DFT results

At the PBEsol level, the neutral Se(Te) defect (6-fold site) in Ge2PbSeTe2 (space group No. 156) (24-atom cell, from the pure elements) shows an E_f of -0.20 eV.

At the LDA level, a two-dimensional crystal of MoSTe (space group No. 8) (1 layer) shows a conduction band minimum below the vacuum level of 4.06 eV.

At the PBE level, Hf2CN (space group R-3m) shows a mean density of states in a window of roughly ±0.4 eV centred on EF of 0.233 states/eV per atom.

At the LAK level, a (001)-oriented slab of Br2Ca (about 11 Å thick) shows an ionisation energy of 6.75 eV.

At the MACE-MPA-0+D3(BJ) (machine-learned potential) level, the neutral N(i) defect in Mg3N8Si4Zn (space group No. 1) (32-atom cell, from the pure elements) shows an E_f of 3.70 eV.

According to PBE, the (001) surface of GeO2 (space group No. 12) (6.4 Å film) has an ionisation energy of 7.54 eV.

According to MACE-MPA-0 (machine-learned potential), the (110) surface of NbNiSi (space group No. 216) (7.9 Å film) has a surface energy per unit area of 2.05 J/m2.

At the r2SCAN+rVV10 level, the Ta(W) defect (site 3 of 4) in S3Te5W4 (space group No. 6) (12.5% Ta) shows a mean density of states in a window of roughly ±0.4 eV centred on EF of 0.297 states/eV per atom.

According to HSE06@PBE, the (010) surface of As3Ga4P (space group No. 8) (8.0 Å film) has a conduction band minimum below the vacuum level of 3.69 eV.

At the MACE-MPA-0 (machine-learned potential) level, the neutral V(Ga) defect in AlCu2GaO4 (space group No. 164) (32-atom cell, from the pure elements) shows an E_f of 6.06 eV.

According to PBE, the (110) surface of Al3NbPt2 (space group No. 26) (7.4 Å film) has a surface energy per unit area of 1.41 J/m2.

According to r2SCAN+D3(BJ), CdI2-type Te2V has a mean density of states in a window of roughly ±0.2 eV centred on EF of 0.741 states/eV per atom, an average electron speed at the Fermi level of 2.446 10⁵ m/s, a spin polarization ratio near the Fermi energy of 74.09 % and a largest atomic spin magnetic moment of 1.608 μB.

According to PBEsol, the (11-20) surface of hexagonal O3W (space group No. 191) (4.9 Å film) has a mean nearest-neighbour distance of 1.811 Å, a slab thickness between the outermost nuclei of 5.033 Å and a minimum atomic pair distance r_min of 1.729 Å.

According to PBEsol, the neutral V(N) defect (next to 3 Ge) in Ge5HfN8 (space group No. 82) (28-atom cell) has a calculated widest band gap in the vicinity of the Fermi level of 0.637 eV and a calculated ε(lowest unoccupied) − ε(highest occupied) of 0.000 eV.

According to rev-vdW-DF2, a sheet of graphite (C) (space group P63/mmc) (1 layer) has a cleavage energy Ecl of 0.39 J/m2.

At the PBE level, the (001) surface of O2Ti-II (4.9 Å film) shows a calculated bandgap of 2.50 eV. Experimentally, O2Ti (Pbcn) has a band gap of 3.18 eV (powder, nanostructure, valence-loss EELS and UV-VIS diffuse reflectance).

At the r2SCAN+D3(BJ)-ATM level, the neutral Sc(Al) defect (site 1 of 3) in Al3O6Sc (space group No. 146) (40-atom cell) shows a calculated widest band gap in the vicinity of the Fermi level of 5.500 eV and a calculated ε(lowest unoccupied) − ε(highest occupied) of 5.500 eV.

According to PBEsol, the (10-10) surface of anti-CdI2-type CTa2 (13.4 Å film) has a vacuum work function of 3.72 eV.

At the LDA level, Al substituting for Sn in PbSnF4 (space group C2221) (1 in 4) (remark: doubtful: the moment doesn't fit the electron count, so bands are partly filled on this k-mesh) shows a total spin magnetic moment of the cell of 0.564 μB and a largest atomic spin magnetic moment of 0.241 μB.

At the PBEsol+D3(BJ) level, the (11-20) surface of AlGa2Sb3 (space group No. 156) (8.6 Å film) shows an ionisation energy of 4.54 eV.

According to r2SCAN+D3(BJ), S4TaW (space group No. 187) has a lattice parameter along the a axis of 3.247 Å and a c of 12.30 Å.

At the PBE level, the (11-20) surface of N2NbTa (space group No. 187) (8.8 Å film) shows a mean density of states in a window of roughly ±0.2 eV centred on EF of 0.488 states/eV per atom.

At the PET-OMat-S (machine-learned potential) level, the (10-10) surface of C3TaZr2 (space group No. 164) (11.2 Å film) shows a surface energy per unit area of 3.06 J/m2.

According to SCAN, a (11-20) film of TaN (about 10 Å thick) has a mean density of states in a window of roughly ±0.2 eV centred on EF of 0.402 states/eV per atom.

According to PBEsol, the (110) surface of TiSnS4 (space group Imma) (7.5 Å film) has a surface energy per unit area of 0.36 J/m2.

According to HSEsol, B substituting for Sn in zinc-blende SnC (space group F-43m) (25% B) (remark: doubtful) has a total spin magnetic moment of the cell of 0.111 μB and a largest atomic spin magnetic moment of 0.017 μB.

At the r2SCAN+D3(BJ) level, a two-dimensional crystal of GaInSeTe (space group No. 160) (2 layers) (remark: doubtful) shows an ionisation energy of 5.89 eV.

According to SCAN, Ge6NbTa2 (space group No. 21) has a mean density of states in a window of roughly ±0.2 eV centred on EF of 0.375 states/eV per atom.

According to LDA, Mg2O3Zn (space group No. 11) has a V/N of 9.1 Å³/atom.

According to PBEsol, Sc2InN3 (space group C2/m) has a heat of formation of -1.31 eV atom⁻¹.

At the PBEsol level, Ge4PbSi3Sn8 (space group No. 156) shows a calculated bandgap of 0.00 eV.

According to LDA, the Sb(Se) defect (next to 3 Hf) in HfS2Se2Zr (space group No. 156) (1 in 8) has a calculated ε(lowest unoccupied) − ε(highest occupied) of 0.000 eV.